Calculated properties

orthorhombic Cd$_2$Hg$_3$S$_3$Se$_2$ (Imm2, no. 44) / optB88-vdW (remark: doubtful: it includes the strain energy of another functional's geometry) / enthalpy of formation: -0.39 eV/atom
triclinic WAl (P$\bar{1}$, no. 2), lattice fixed to that of WPt / PBEsol / electronic density of states near the Fermi level (within about 0.4 eV): 0.497 states/eV per atom / free-carrier plasma energy averaged over all directions: 6.390 eV / ρ$_{0λ}$ averaged over transport directions: 8.852 10⁻¹⁶ Ω m²
trigonal RbNaTeCl$_6$ (P312, no. 149), ε = -3.6% along [1$\bar{1}$00], all other strain components zero / r2SCAN+D3(BJ) (remark: without LO-TO splitting) / highest Γ-point phonon frequency: 286 cm⁻¹
Cu3K2RbAs2 (#166) / r2SCAN+D4 / hole effective mass m$_h$* harmonically averaged over directions: 0.771 m0
tetragonal TiCu$_2$Ge (P4/mmm, no. 123) / r2SCAN / in-plane ρλ product: 11.33 10⁻¹⁶ Ω m² / ρλ along the c-axis: 14.27 10⁻¹⁶ Ω m²
tetragonal Hg$_2$STe (I$\bar{4}$2d, no. 122) / r2SCAN / lowest zone-center optical phonon frequency (negative if imaginary): 16.68 cm⁻¹
rhombohedral NaLuTe$_2$ (R$\bar{3}$m, no. 166) / PBEsol / lowest zone-center optical phonon frequency (negative if imaginary): 94.52 cm⁻¹ / average high-frequency dielectric constant: 7.823 / long-wavelength index of refraction (isotropic average): 2.797 / n$_e$ − n$_o$: -0.477
monoclinic Ge (P2$_1$/m, no. 11) / Tersoff (force field) / average volume per atom: 23.7 Å^3/atom; vs measured: Ge (Fd-3m): volume = 22.63 Å³/atom (diffraction)
orthorhombic HfNbN (Pmn2$_1$, no. 31) / PBEsol / average volume per atom: 14.0 Å^3/atom
hexagonal Ni$_3$Sn, uniaxial strain ∥ [1$\bar{1}$00]: -2.4% / MACE-MPA-0 (machine-learned potential) / energy relative to the unstrained structure: 4.226 meV per atom / uniaxial normal stress (compression negative): -4.421 GPa
hexagonal NiCu$_2$Sn$_2$ (P$\bar{6}$m2, no. 187) / HSE12s / calculated band gap E$_g$: 0.00 eV
LiSbS (P21/m) / optB88-vdW / average volume per atom: 24.3 Å^3/atom